Q: What does HSE06@PBE give for Mg3 S1 Se1 Te1 (space group No. 156) (+1% uniaxial strain along [11-20], other dimensions held)?
A: The computed band gap is 2.14 eV.

Q: What does DFT (LDA) give for Ga2 In1 N3 (space group No. 156)?
A: The computed band gap is 0.56 eV.

Q: What does HSEsol give for S3 Se2 Zn5 (space group No. 160)?
A: The computed band gap is 2.50 eV.

Task: estimate the DFT-PBEsol result for vanadium(II) fluoride (space group No. 136) (-0.5% biaxial strain in the (001) plane).
Answer: computed band gap 0.62 eV

Q: What does HSE06@PBE give for S3 Se1 Sn2 (space group No. 26) (+2% uniaxial strain along [010])?
A: The computed band gap is 1.27 eV.

Task: estimate the HSE03 result for a 2D slab of S2 Se2 Sn1 Ti1 (on the lattice of HfSnS2Se2).
Answer: computed band gap 0.30 eV

Task: estimate the HSE06@PBE result for ZnSiO3 (space group R32) (+4.5% uniaxial strain along [11-20], other dimensions held).
Answer: computed band gap 4.71 eV

Task: estimate the GW (G0W0@PBE) result for B3 zinc oxide.
Answer: computed band gap 1.74 eV
In the lab, ZnO (F-43m) shows a band gap of 3.27 eV (zinc blende).

Task: estimate the revPBE result for vacancy-ordered double perovskite cesium tin(IV) iodide.
Answer: computed band gap 0.35 eV

Task: estimate the revPBE result for rutile SnO2 (space group P42/mnm) (remark: doubtful: the gap is so narrow that the bands may be crossed or inverted).
Answer: computed band gap 0.02 eV
In experiments on it, the band gap is 3.8 eV (rutile, powder, UV-vis-NIR diffuse reflectance).

Q: What does DFT-HSE06 give for Mo1 S2 Se2 W1 (space group No. 156) (-4.5% biaxial strain in the (0001) plane, other dimensions held)?
A: The computed band gap is 1.21 eV.
Measurements on Mo1 S2 Se2 W1 (alloy, P63/mmc) find an optical gap of 1.74 eV (nanostructure, UV-Vis absorbance).

Task: estimate the DFT-PBEsol result for a 2D slab of Mo1 S4 W1 (+2% uniaxial strain in its plane, at right angles to a shortest lattice vector).
Answer: computed band gap 1.72 eV